DFT results

rev-vdW-DF2 gives ScGe$_{2}$SbTe$_{5}$ (P3m1, #156) (uniaxially strained by +0.5% along [11$\bar{2}$0]) a volume of 29 Å³/atom.
rev-vdW-DF2 gives InB5N6 (P-62m) (at 2 GPa) a volume of 10 Å³/atom.
As measured, YNbO4 (C2/c) has a volume of 12.36 Å³/atom (diffraction). DFT (PBE) gives YNbO4 (Pmn21) a volume of 13 Å³/atom.
DFT-LDA predicts that MoWNb$_{2}$Se$_{8}$ (Imm2, #44) has a volume of 20 Å³/atom.
GFN1-xTB (tight binding) predicts that MoSSe (P-6m2) (+0.75% biaxial strain in the (0001) plane) (remark: doubtful: it relaxed to a cell whose proportions differ from the given one's by over 8%) has a volume of 19 Å³/atom.
DFT (PBE) gives SnNbCa$_{2}$O$_{6}$ (Pmm2, #25) a volume of 14 Å³/atom.
r2SCAN meta-GGA gives double perovskite InAgCs$_{2}$Br$_{6}$ (Fm$\bar{3}$m, #225) a volume of 34 Å³/atom.
DFT (PBEsol) gives Pd2Ni2GeSi3 (Pm) a volume of 14 Å³/atom.
PET-OMat-S+D3(BJ) (machine-learned potential) predicts that NbBiI$_{8}$ (C2/m, #12) has a volume of 39 Å³/atom.
As measured, LuS (Fm-3m) has a volume of 18.85 Å³/atom (diffraction). PET-MAD-S 1.6 (machine-learned potential) gives rock-salt LuS (Fm-3m) a volume of 19 Å³/atom.
EAM (force field) gives PtCu (P4/mmm, #123) a volume of 13 Å³/atom.
DFT (PBE) predicts that NbRuSr$_{2}$O$_{6}$ (P4/mmm, #123) (ε$_{biax}$ = -1.6% in the (110) plane) has a volume of 13 Å³/atom.